First-principles data

We ran BLYP on alpha-tin monosulfide (No. 62) and found that its formation energy is -0.46 eV/atom. Experiment gives SnS (Pnma) a formation enthalpy of -100 kJ/mol (298 K). When NaCl-type ytterbium monoselenide is calculated with r²SCAN, corrected for spin-orbit coupling, the formation energy is -2.24 eV/atom. Measurements on it find a formation enthalpy of -443.9 kJ/mol (298 K, mean of second and third law, EuSe thermal functions used, Knudsen weight loss). We ran PBE0 on C14 Os2Y (No. 194) and found that its formation energy is -0.27 eV/atom. Experiment gives Os2Y (P63/mmc) a formation enthalpy of -74.4 kJ/mol (powder, direct synthesis calorimetry at 1473 K). We ran PBEsol on aluminum antimonide (AlSb) and found that its formation energy is -0.12 eV/atom. In experiments on it, the formation enthalpy is -50.4 kJ/mol, or -0.261 eV/atom (zincblende, 298.15 K). When Nb5Ga3 intermetallic (No. 140) is calculated with HSE06, the formation energy is -0.44 eV/atom. When Nb5Ga3 (I4/mcm) is measured, the formation enthalpy is -212 kJ/mol (powder, high-temperature direct synthesis calorimetry). We ran revTPSS on potassium silver vanadium sulfide (K2AgVS4) (No. 70) and found that its formation energy is -0.94 eV/atom. When α-manganese sulfate is calculated with optB86b-vdW, the formation energy is -1.51 eV/atom. In the lab, it shows a formation enthalpy of -254.6 kcal/mol (298 K, evaluated from literature data). We ran r²SCAN-L on α-beryllium bromide and found that its formation energy is -1.09 eV/atom. In experiments on it, the formation enthalpy is -353.5 kJ/mol (298.15 K). We ran PBE+D3 on stibiocolumbite (NbSbO4) and found that its formation energy is -2.13 eV/atom. We ran HSE06, corrected for spin-orbit coupling on ScOs2 intermetallic (No. 194) and found that its formation energy is -0.41 eV/atom. We ran B3LYP on CrB-type NiZr and found that its formation energy is -0.54 eV/atom. Experimentally, it has a formation enthalpy of -101 kJ/mol (give or take 0.016, by direct synthesis calorimetry). We ran HSE06+D3 on thallium tantalum sulfide (Tl3TaS4) (No. 217) and found that its formation energy is -0.70 eV/atom. When langasite-type STGS is calculated with r²SCAN, corrected for spin-orbit coupling, the formation energy is -2.92 eV/atom. We ran r²SCAN+D3 on Na2B8O13 (P21/c) and found that its formation energy is -2.58 eV/atom. As measured, it has a formation enthalpy of -5902.8 kJ/mol (298 K). We ran vdW-DF3-opt2 on osmium dioxide (OsO2) (No. 136) and found that its formation energy is -1.08 eV/atom. In the lab, it shows a formation enthalpy of -294.7 kJ/mol (298 K, Kubaschewski thermochemical tables). We ran revPBE+D3 on orthorhombic lanthanum ferrite and found that its formation energy is -2.40 eV/atom. Experimentally, it has a formation enthalpy of -1374 kJ/mol (298 K). When fluorite-type LaH2 (Fm-3m) is calculated with r²SCAN, the formation energy is -0.74 eV/atom. In experiments on LaH2 (Fm-3m), the formation enthalpy is -48.3 kcal/mol, or -0.698 eV/atom (298 K). We ran RPBE on cesium lutetium selenide (CsLu7Se11) (No. 64) and found that its formation energy is -1.74 eV/atom. When magnesium bromide (MgBr2) (No. 164) is calculated with HSEsol, the formation energy is -1.68 eV/atom. Experiment gives it a formation enthalpy of -524 kJ/mol (298 K). When Pb4V2O4(Se2O5)(SeO3)4 (Fdd2) is calculated with MS2, the formation energy is -1.27 eV/atom. We ran PET-OMATPES (a learned potential that was trained on r²SCAN), at its own relaxed structure and not DFT's on B2 PtSc (No. 221) and found that its formation energy is -1.31 eV/atom. In the lab, it shows a formation enthalpy of -209.6 kJ/mol. We ran HSE06+D3 on cesium lithium sulfate (CsLiSO4) (No. 62) and found that its formation energy is -2.07 eV/atom. We ran optB88-vdW on tetragonal neodymium vanadate and found that its formation energy is -3.25 eV/atom. When CaC2 (I4/mmm) is calculated with BEEF-vdW, the formation energy is -0.13 eV/atom. Experimentally, it has a formation enthalpy of -62.7 kJ/mol, or -0.217 eV/atom (298 K). We ran r²SCAN+rVV10 on monoclinic nickel diphosphide and found that its formation energy is -0.42 eV/atom. When NiP2 (C2/c) is measured, the formation enthalpy is -129 kJ/mol (powder, thermochemical tables). When zirconium germanide (Zr5Ge3) (No. 193) is calculated with r²SCANh, the formation energy is -0.91 eV/atom. When SmNaP2S6 (No. 14) is calculated with OFR2, the formation energy is -1.00 eV/atom. When α-sodium antimony disulfide is calculated with SCAN, the formation energy is -0.78 eV/atom. When Cs3Nb2AsSe11 (Cc) is calculated with r²SCAN-L, the formation energy is -0.88 eV/atom. When terbium nitride (TbN) (No. 225) is calculated with rev-vdW-DF2, the formation energy is -1.85 eV/atom. When it is measured, the formation enthalpy is -332 kJ/mol (rock salt). We ran revPBE on Sr4V2O21Se6 (No. 43) (remark: it relaxed far from the starting structure) and found that its formation energy is -1.66 eV/atom. When AlMnCu2 Heusler alloy is calculated with PBE, the formation energy is -0.12 eV/atom.